Simulation summary

SnPt2S3Se3 (P3m1)
functional: PET-OMat-S+D3(BJ) (machine-learned potential)
remark: doubtful: it relaxed to a cell whose proportions differ from the given one's by over 8%
volume: 20.1 Å3/atom

GeBiSbSe4 (I-4m2)
functional: LDA
formation enthalpy: -0.13 eV atom⁻¹

orthorhombic ZnGeN2 (Pna21)
functional: revPBE+D3(BJ)
volume: 11.5 Å3/atom
experiment: volume = 11.40 Å³/atom (diffraction)

B2NP (P-6m2)
functional: GFN1-xTB (tight binding)
remark: doubtful: it relaxed to a cell whose proportions differ from the given one's by over 8%
volume: 11.7 Å3/atom

2H-LiNbS2, pressure: 2 GPa
functional: PBE
ε(0): 15.0

Ge2ZrSiO6 (P4/mmm)
functional: LDA
average electron effective mass: 0.22 m_e

Cs2Pb2Cl3Br3 (P-4m2), +1% biaxial strain in the (001) plane
functional: HSE06@PBE
calculated min. direct gap: 2.251 eV
experiment: unstrained CsPbBr1.5Cl1.5 (alloy, Pnma): band gap = 2.72 eV

lead titanate (PbTiO3) (Pm-3m), constrained to the PbHfO3 lattice
functional: PBEsol
modulus of rigidity (Hill average): 64.72 GPa
modulus of elasticity (Hill average): 159.6 GPa
single-crystal elastic constant C11: 158.1 GPa
single-crystal elastic constant C12: 70.46 GPa
single-crystal elastic constant C44: 84.07 GPa
experiment: unstrained PbTiO3 (P4mm): Young's modulus = 81 GPa (298 K); unstrained PbTiO3 (cubic paraelectric, Pm-3m): C11 = 234 GPa (783 K), C44 = 62 GPa (783 K)

Ba2ZrPbO6 (P4/mmm), -0.5% (110) biaxial strain
functional: PET-OMat-S (machine-learned potential)
energy relative to the unstrained structure: 0.660 meV per atom
mean in-plane normal stress in the tension-positive convention: -1.347 GPa

YCo3 (R-3m), -1.6% (0001) biaxial strain
functional: PBEsol
(0001) out-of-plane strain: 1.474 %

bismuth scandate (BiScO3) (I4/mcm)
functional: r2SCAN
ρ_calc: 7.720 g/cm3
average nearest-neighbour interatomic distance: 2.139 Å
lattice parameter a: 5.663 Å
lattice constant c: 8.099 Å
⟨d⟩ from the Sc site to its 6 NNs: 2.073 Å

ZrNbN2 (P4/mmm), +0.5% (001) biaxial strain
functional: PBEsol
volume: 11.2 Å3/atom

magnesium telluride (MgTe) (Fm-3m)
functional: CHGNet 0.3.0+D3(BJ) (machine-learned potential)
volume: 25.3 Å3/atom
experiment: MgTe (P63mc): volume = 32.42 Å³/atom (diffraction)

MoSTe (R3m), -2.4% biaxial strain in the (0001) plane
functional: LDA
volume: 19.4 Å3/atom

RuNiGeSi (P21/m)
functional: PET-OMat-S (machine-learned potential)
modulus of rigidity (Hill average): 69.40 GPa
modulus of elasticity (Hill average): 182.4 GPa

rock salt vanadium carbide, pressure: 3 GPa
functional: RPBE
calculated band gap: 0.00 eV
experiment: VC (NaCl type, Fm-3m) at ambient pressure: band gap = 0 eV (a metal, no gap)

scandium aluminate (ScAlO3) (I4/mcm)
functional: PBE
lowest zone-centre optic mode frequency (negative when imaginary): -281.6 1/cm

Na3As-type sodium antimonide, pressure: 2 GPa
functional: HSE06@PBE
calculated min. direct gap: 1.280 eV
experiment: Na3Sb (hexagonal, Na3As type, P63/mmc): band gap = 1.1 eV (n-type)

TaW3Mo2 (Cm), uniaxial strain ε = -2% along [010]
functional: r2SCAN
electronic DOS in a window of about ±0.2 eV centered on the Fermi energy: 0.378 states/eV per atom
energy relative to the unstrained structure: 7.252 meV per atom
axial stress under uniaxial loading (tensile positive): -6.902 GPa

Na6MnCl8 (Fm-3m), +1.5% uniaxial strain along [110]
functional: PBEsol
net magnetic moment μ: 0.33 μ_B/atom

In4PAs2Sb (Pm), -1.5% biaxial strain in the (001) plane
functional: MACE-MPA-0 (machine-learned potential)
volume: 29.9 Å3/atom

V5HfCN5 (P3m1)
functional: PBEsol
volume: 9.0 Å3/atom

Sc6GaN7 (Immm), -0.5% (001) biaxial strain
functional: PBEsol
lattice parameter a: 3.127 Å
unit-cell parameter b: 4.444 Å
lattice constant c: 21.94 Å
ρ_calc: 4.766 g/cm3
average nearest-neighbour interatomic distance: 2.203 Å
shortest Ga–X distance (X in the first shell): 2.170 Å

zirconium titanate (ZrTiO4) (Pmn21), -2% (001) biaxial strain
functional: PBEsol
average electron effective mass: 3.11 m_e

BiRuTi2O6 (R3)
functional: LDA
electronic DOS in a window of about ±0.2 eV centered on the Fermi energy: 0.342 states/eV per atom

TlPbI2Br (P4/mmm)
functional: LDA
hole effective mass (harmonic mean over directions): 0.079 m_e

ditantalum nitride (Ta2N) (I41/amd)
functional: LDA
formation enthalpy: -1.11 eV atom⁻¹
experiment: Ta2N (hexagonal): formation enthalpy = -272.4 kJ/mol (298 K)

CdCu3S2Se2 (P3m1)
functional: PBE
ρ_calc: 5.117 g/cm3
average nearest-neighbour interatomic distance: 2.342 Å
lattice parameter a: 3.883 Å
lattice constant c: 13.05 Å
⟨d⟩ from the Cu site to its 4 NNs: 2.361 Å

MgSnSSe (R3m)
functional: PBE
remark: doubtful: it includes the strain energy of another functional's geometry
formation enthalpy: -0.81 eV atom⁻¹

PbSi4C5 (R3m)
functional: PBEsol
remark: doubtful: it includes the strain energy of another functional's geometry
formation enthalpy: 0.26 eV atom⁻¹

tetragonal zirconium trialuminide, pressure: 5 GPa
functional: SCAN
electronic DOS in a window of about ±0.2 eV centered on the Fermi energy: 0.250 states/eV per atom

SiGe (P-6m2), -0.5% biaxial strain in the (10-10) plane
functional: GFN1-xTB (tight binding)
calculated min. direct gap: 1.145 eV